DFT results

[DFT-r2SCAN] rock-salt InAs in Fm-3m: Poisson's ratio (Hill average) = 0.302, longitudinal speed of sound in a polycrystal = 4.116 km/s, transverse speed of sound in a polycrystal = 2.192 km/s, elastic Debye temperature = 256.6 K [measured: InAs (F-43m): Poisson's ratio 0.28 (polycrystal), longitudinal speed of sound 4.2 km/s, transverse speed of sound 2.35 km/s, Debye temperature 249 K (bulk value)]
[DFT-PBEsol] antiperovskite Lu3AlC in Pm-3m: Poisson's ratio (Hill average) = 0.174, longitudinal speed of sound in a polycrystal = 4.662 km/s, transverse speed of sound in a polycrystal = 2.929 km/s, elastic Debye temperature = 350.3 K
[HISS] cubic PtNi3Al4 in Im-3m: Poisson's ratio (Hill average) = 0.320, longitudinal speed of sound in a polycrystal = 5.966 km/s, transverse speed of sound in a polycrystal = 3.073 km/s, elastic Debye temperature = 442.4 K
[HSEsol+SOC] cubic Ti3GaC in Pm-3m: Poisson's ratio (Hill average) = 0.232, longitudinal speed of sound in a polycrystal = 7.914 km/s, transverse speed of sound in a polycrystal = 4.676 km/s, elastic Debye temperature = 643.4 K
[DFT-PBEsol] cubic Sc6In2N in Fm-3m: Poisson's ratio (Hill average) = 0.226, longitudinal speed of sound in a polycrystal = 5.648 km/s, transverse speed of sound in a polycrystal = 3.360 km/s, elastic Debye temperature = 410.5 K
[HISS] cubic ordered Al0.75Ga0.25 in Pm-3m: Poisson's ratio (Hill average) = 0.419, longitudinal speed of sound in a polycrystal = 4.999 km/s, transverse speed of sound in a polycrystal = 1.861 km/s, elastic Debye temperature = 248.0 K
[DFT-r2SCAN] cubic SrGeCl6 in Fm-3m: Poisson's ratio (Hill average) = 0.343
[DFT-PBEsol] orthorhombic NiPd3 in Cmmm: Poisson's ratio (Hill average) = 0.341, longitudinal speed of sound in a polycrystal = 5.133 km/s, transverse speed of sound in a polycrystal = 2.523 km/s, elastic Debye temperature = 352.6 K
[DFT (LDA)] B1 quicklime: Poisson's ratio (Hill average) = 0.225, longitudinal speed of sound in a polycrystal = 8.288 km/s, transverse speed of sound in a polycrystal = 4.938 km/s, elastic Debye temperature = 689.6 K [measured: Poisson's ratio 0.21 (lime), longitudinal speed of sound 7.933 km/s (rock salt, 273 K, Hill average of single-crystal constants, ultrasonic pulse), transverse speed of sound 4.812 km/s (lime, polycrystal, 298 K, 98% dense, ultrasonic interferometry), Debye temperature 671 K (300 K, from elastic constants)]
[DFT-r2SCAN] A15 Nb3Ir: Poisson's ratio (Hill average) = 0.296, longitudinal speed of sound in a polycrystal = 5.778 km/s, transverse speed of sound in a polycrystal = 3.109 km/s, elastic Debye temperature = 401.6 K [measured: Debye temperature 409 K (polycrystal, calorimetric, low-temperature specific heat)]
[DFT-PBEsol] Pb2ZnWO6 in Fm-3m: Poisson's ratio (Hill average) = 0.355, longitudinal speed of sound in a polycrystal = 4.735 km/s, transverse speed of sound in a polycrystal = 2.246 km/s, elastic Debye temperature = 322.4 K
[DFT-r2SCAN] SnGe in F-43m: Poisson's ratio (Hill average) = 0.230, Vickers hardness (empirical estimate) = 5.461 GPa, longitudinal speed of sound in a polycrystal = 4.323 km/s, transverse speed of sound in a polycrystal = 2.559 km/s, elastic Debye temperature = 275.4 K
[DFT-r2SCAN] cubic TlYbBr3 in Pm-3m: Poisson's ratio (Hill average) = 0.297
[rVV10] tetragonal CS2 (carbon disulfide) in P42/mnm (remark: doubtful: two programs disagree under rVV10): Poisson's ratio (Hill average) = 0.391
[DFT-r2SCAN] cubic NbRh3B in Pm-3m: Poisson's ratio (Hill average) = 0.396, longitudinal speed of sound in a polycrystal = 5.687 km/s, transverse speed of sound in a polycrystal = 2.360 km/s, elastic Debye temperature = 333.6 K
[DFT-PBEsol] cubic perovskite potassium magnesium chloride: Poisson's ratio (Hill average) = 0.258, longitudinal speed of sound in a polycrystal = 5.121 km/s, transverse speed of sound in a polycrystal = 2.924 km/s, elastic Debye temperature = 334.6 K
[DFT-r2SCAN] cubic K9NTe3 in Pm-3m: Poisson's ratio (Hill average) = 0.282, longitudinal speed of sound in a polycrystal = 3.285 km/s, transverse speed of sound in a polycrystal = 1.810 km/s, elastic Debye temperature = 180.5 K
[DFT-r2SCAN] cubic V6PtAl in Pm-3: Poisson's ratio (Hill average) = 0.290, longitudinal speed of sound in a polycrystal = 6.533 km/s, transverse speed of sound in a polycrystal = 3.553 km/s, elastic Debye temperature = 493.6 K
[DFT-PBEsol] cubic PtAg3 in Pm-3m: Poisson's ratio (Hill average) = 0.371, longitudinal speed of sound in a polycrystal = 3.975 km/s, transverse speed of sound in a polycrystal = 1.803 km/s, elastic Debye temperature = 239.7 K
[SCAN] LiCaH3 in Pm-3m: Poisson's ratio (Hill average) = 0.097, longitudinal speed of sound in a polycrystal = 8.426 km/s, transverse speed of sound in a polycrystal = 5.630 km/s, elastic Debye temperature = 868.7 K
[DFT-HSE06] V6SnPb in Pm-3, on the lattice of V6AlSn: Poisson's ratio (Hill average) = 0.424
[DFT-PBEsol] Nb3Cu in Pm-3n, on the lattice of Nb3Au: Poisson's ratio (Hill average) = 0.314, longitudinal speed of sound in a polycrystal = 5.137 km/s, transverse speed of sound in a polycrystal = 2.678 km/s, elastic Debye temperature = 344.7 K
[DFT (LDA)] cubic CsGaCl3 in Pm-3m: Poisson's ratio (Hill average) = 0.297, longitudinal speed of sound in a polycrystal = 4.080 km/s, transverse speed of sound in a polycrystal = 2.194 km/s, elastic Debye temperature = 248.2 K
[DFT-r2SCAN] cubic NbRuCu4 in F-43m: Poisson's ratio (Hill average) = 0.331, longitudinal speed of sound in a polycrystal = 5.707 km/s, transverse speed of sound in a polycrystal = 2.869 km/s, elastic Debye temperature = 411.5 K